We ran PBE on δ′-Ti2N (at 5 GPa) and found that its DOS within ~0.2 eV of EF is 0.424 states/eV per atom.
When tetragonal BaTiO3 (lattice parameters set to PbTiO3 values) is calculated with GW (G₀W₀@LDA), the calculated min. direct gap is 4.165 eV. As measured, unstrained BaTiO3 (tetragonal, P4mm) has a smallest direct gap of 3.05 eV (single crystal, 298 K, from k^2 extrapolation, optical absorption edge).
We ran WC on BaPbSn2O6 (space group P4/mmm, tetragonal) (uniaxial ε_[001] = +1%, ε⊥ = 0) and found that its electron effective mass m* is 0.19 m0.
When KH3F4 (space group R-3c, rhombohedral) is calculated with PBE, the electron effective mass m* is 0.62 m0.
When Pt3NiGeSi3 (space group Pm, monoclinic) is calculated with LDA (remark: doubtful: it includes the strain energy of another functional's geometry), the formation energy per atom is -0.6 eV/atom.
We ran r2SCAN on YSc4InN6 (space group Cm, monoclinic) (+2% biaxial strain parallel to (100)) (remark: doubtful) and found that its energy relative to the unstrained structure is 10.28 meV per atom.
When ScAl3O6 (space group R32, rhombohedral) (R32 atomic arrangement with 50% mixed pairs) is calculated with SevenNet-0 (machine-learned potential), the B0 is 214 GPa.
We ran PET-MAD-S 1.6 (machine-learned potential) on RuBi2 (space group Pnnm, orthorhombic) and found that its mean atomic volume is 24 Å³ per atom.
We ran PBE on AlN (uniaxial strain ε = -1.2% along [0001]) and found that its calculated energy gap is 4.1 eV. In the lab, unstrained AlN (2H, P63mc) shows a band gap of 6.2 eV (direct).
We ran PET-OMat-S (machine-learned potential) on In3AlGa2As6 (space group P31m, trigonal) and found that its GH is 29.52 GPa, its Young's modulus (Voigt–Reuss–Hill average) is 74.35 GPa, its stiffness matrix element C11 is 92.29 GPa, its stiffness matrix element C12 is 36.32 GPa, its stiffness matrix element C13 is 23.41 GPa and its stiffness matrix element C33 is 112.6 GPa.
When ReMoN2O2 (space group Pc, monoclinic) (at 2 GPa) is calculated with PBE, the DOS within ~0.4 eV of EF is 0.320 states/eV per atom.
We ran HSE06 on Sc2BiFeO6 (space group Cm, monoclinic) and found that its maximum spin magnetic moment on a single atom is 4.106 Bohr magnetons.
When ordered BaZr0.5Ti0.5O3 (space group Amm2, orthorhombic) is calculated with PBEsol, the mean atomic volume is 14 Å³ per atom.
We ran LDA on Ni2In-type Cu2In (at 2.5 GPa) and found that its calculated energy gap is 0.0 eV.
When ordered Hf0.5Zr0.5N (space group P-3m1, trigonal) (uniaxial strain ε = +1.5% along [11-20]) is calculated with r2SCAN, the a-axis length is 3.163 Å, the cell parameter along the c axis is 10.88 Å, the volumetric mass density is 10.39 g cm⁻³, the mean NN distance is 2.260 Å, the shortest N–neighbor distance in the first coordination shell is 2.248 Å and the distance from nitrogen to the furthest atom in its first coordination sphere is 2.310 Å.
When In5PAs4 (space group I-4) (-2% biaxial strain in the (001) plane) is calculated with GFN1-xTB (tight binding), the lowest Γ-point phonon frequency excluding acoustic modes (imaginary reported as negative) is 37.13 cm-1.
When La4MnFe3Si4 (space group P-4m2, tetragonal) (+1.5% biaxial strain parallel to (110)) is calculated with MACE-MPA-0 (machine-learned potential), the energy relative to the unstrained structure is 3.087 meV per atom and the mean in-plane stress σ∥ (positive = tensile) is 1.601 GPa.
We ran PBEsol on PbSrTi2O6 (space group Fm-3m, cubic) (remark: doubtful) and found that its orientationally averaged effective hole mass (harmonic average) is 1.370 m0.
When BiTaSe4 (space group Cmmm) is calculated with PBEsol, the DOS within ~0.2 eV of EF is 0.222 states/eV per atom.
We ran MS2 on ordered WTaGe1.5Si2.5 (space group Pm, monoclinic) (remark: doubtful: it includes the strain energy of another functional's geometry) and found that its formation energy per atom is -0.2 eV/atom.
When AlTaO4 (space group Cmmm) is calculated with PBE, the mean atomic volume is 11 Å³ per atom. Experiment gives AlTaO4 (C2/m) a volume of 11.73 Å³/atom (diffraction).
When GeSi2N4 (space group Pm, monoclinic) (+2% biaxial strain parallel to (001)) is calculated with PBEsol, the calculated min. direct gap is 3.162 eV.
We ran PBE on La2RuVO6 (space group P4/mmm, tetragonal) (remark: doubtful) and found that its total magnetic moment per atom is 0.1 Bohr magnetons per atom.
When hexagonal-diamond Ge (space group P63/mmc, hexagonal) (+3.6% biaxial (0001) strain at constant perpendicular cell length) is calculated with GFN1-xTB (tight binding) (remark: without LO-TO splitting), the highest phonon wavenumber at q = 0 (without LO–TO splitting) is 200 cm-1. Measurements on unstrained Ge (4-layer polytype, P63/mmc) find a highest zone-centre phonon of 299 cm⁻¹ (powder, Raman).